Computed values

[DFT (PBE)] RhCo (P-6m2) (remark: doubtful): near-Fermi-level density of states (DOS, window half-width ≈ 0.2 eV) = 1.133 states/eV per atom, ρλ product along [001] = 5.782 10⁻¹⁶ Ω m²
[DFT (PBEsol)] ordered Mg0.5Zn0.5O (Cm), -1% (010) biaxial strain: unit-cell parameter a = 16.69 Å, unit-cell parameter b = 3.302 Å, lattice parameter c = 5.108 Å, mass per unit volume = 4.306 g/cm3, avg. NN distance r_NN = 1.964 Å, distance from oxygen to the closest atom in its first coordination shell = 1.956 Å
[HSE06@PBE] Zr2PbCaO6 (Pmm2): theoretical lowest direct bandgap = 4.761 eV
[DFT (PBEsol)] ordered Ge0.5SiSn0.5C (Imm2), +0.5% [010] uniaxial strain: theoretical bandgap = 0.00 eV
[MACE-MPA-0 (machine-learned potential)] hexagonal LaCl3 (P6_3/m), +2.4% (0001) biaxial strain: total energy per atom referenced to zero strain = 3.756 meV atom⁻¹, avg. in-plane stress (+ = tension) = 0.845 GPa
[PET-OMAD-S (machine-learned potential)] InNaCs2F6 (Fm-3m): cell volume per atom = 17.5 Å3/atom; vs experimental value: volume 17.65 Å³/atom (diffraction)
[DFT (PBE)] AgCo4Rh (P-6), (10-10) plane strained biaxially by +4.5%, remaining dimensions unchanged: avg. NN distance r_NN = 2.559 Å, distance from rhodium to the closest atom in its first coordination shell = 2.618 Å, d_max from Rh to its first coordination shell = 2.760 Å
[RPBE] VTa2Ti2N5 (I4mm): cell volume per atom = 10.2 Å3/atom
[GFN1-xTB (tight binding)] Ga2InN3 (P3m1), +1% (0001) biaxial strain: cell volume per atom = 14.5 Å3/atom
[PBE+D3(BJ)] SnGeS2Se2 (Pm), +2.4% uniaxial strain along [001]: lowest Γ-point phonon frequency excluding acoustic modes (imaginary reported as negative) = 72.33 cm^-1
[MACE-MPA-0+D3(BJ) (machine-learned potential)] SiO2 (C2), -3% [010] uniaxial strain: total energy per atom referenced to zero strain = 3.170 meV atom⁻¹, uniaxial tensile stress (negative in compression) = -1.903 GPa
[r2SCAN+rVV10] FeTiLa2O6 (P4/mmm): near-Fermi-level density of states (DOS, window half-width ≈ 0.2 eV) = 0.236 states/eV per atom, spin polarisation near the Fermi level = -66.26 %, largest on-site spin moment = 3.690 μB
[PET-OMat-S (machine-learned potential)] Ti2CoCu (P4/mmm): cell volume per atom = 13.8 Å3/atom
[PET-OMat-S (machine-learned potential)] NaAgB2S4 (I422): cell volume per atom = 16.5 Å3/atom
[GFN1-xTB (tight binding)] δ′-Ti2N: cell volume per atom = 12.3 Å3/atom; vs experimental value: volume 12.58 Å³/atom (diffraction)
[HSE06@PBE] GaTlCs2Cl3F3 (R3m): theoretical lowest direct bandgap = 2.649 eV